ordered AgAsS<sub>1.5</sub>Te<sub>1.5</sub> (Cm), +1% biaxial strain in the (001) plane | DFT-PBE | a-axis length 11.03 Å | lattice parameter b 8.350 Å | cell length c 8.456 Å | density ρ 4.514 g/cm3 | average nearest-neighbor distance 2.478 Å | min. Ag–1NN distance 2.583 Å
2H-Si<sub>0.5</sub>Ge<sub>0.5</sub> | r²SCAN+SOC (remark: doubtful: it includes the strain energy of another functional's geometry) | heat of formation 0.0 eV per atom
Ge<sub>2</sub>As<sub>2</sub>Te<sub>5</sub> (P-3m1), +2% uniaxial strain along [11-20] | GLLB-SC | directional harmonic mean hole mass ⟨1/m<sub>h</sub>*⟩⁻¹ 0.127 m₀
GaAl<sub>2</sub>As<sub>3</sub> (P3m1) | WC | volume per atom 23 Å3/atom
ordered Hf<sub>0.5</sub>Zr<sub>0.5</sub> (P-6m2), -4.5% biaxial strain in the (0001) plane | DFT-r2SCAN | volume per atom 22 Å3/atom
TiW<sub>2</sub>NbSi<sub>4</sub> (Pmm2) | rev-vdW-DF2 | frequency of the lowest Γ-point optical mode (negative values denote imaginary frequencies) 49.70 1/cm
ZrS<sub>3</sub> (P2<sub>1</sub>/m) | PBE+D3(BJ) | calculated direct gap E<sub>g</sub>,dir 1.169 eV; vs measured: smallest direct gap = 2.57 eV (ZrSe3 type, single crystal, E perpendicular to b, optical absorption)
Si | DFT-PBE | volume per atom 21 Å3/atom; vs measured: volume = 20.02 Å³/atom (300 K, diffraction)
ordered Ge<sub>0.75</sub>Si<sub>0.25</sub> (P3m1), +1.5% biaxial strain in the (0001) plane | DFT-r2SCAN (remark: without LO-TO splitting) | top zone-centre optical mode 400 1/cm
Ruddlesden-Popper Ba<sub>2</sub>PbO<sub>4</sub> (I4/mmm), at 20 GPa | GW (G₀W₀@PBE) | calculated bandgap 2.7 eV; vs measured: Ba2PbO4 (tetragonal, I4/mmm) at ambient pressure: band gap = 1.7 eV (powder)
Mg<sub>2</sub>PI (R3m), on the lattice of Mg2PBr | DFT-PBEsol | calculated bandgap 1.2 eV
Rb<sub>2</sub>Te (P6<sub>3</sub>/mmc) | DFT (LDA) (remark: without LO-TO splitting) | top zone-centre optical mode 116 1/cm
Cu2Mn2AsSb (P4mm) | PET-OMat-S (machine-learned potential) | volume per atom 16 Å3/atom
ordered In<sub>0.2</sub>Al<sub>0.8</sub> (I4/mmm) | DFT (LDA) | N(E) within ~0.2 eV of E<sub>F</sub> 0.437 states/eV per atom
CuMgO₂ (Cm, no. 8) | DFT-r2SCAN | N(E) within ~0.4 eV of E<sub>F</sub> 0.447 states/eV per atom | degree of spin polarisation around E<sub>F</sub> -86.59 % | largest local magnetic moment (spin contribution) 0.645 μ_B
Al<sub>3</sub>Nb<sub>3</sub>C<sub>4</sub> (P3m1) | MACE-MPA-0 (machine-learned potential) (remark: without LO-TO splitting) | top zone-centre optical mode 620 1/cm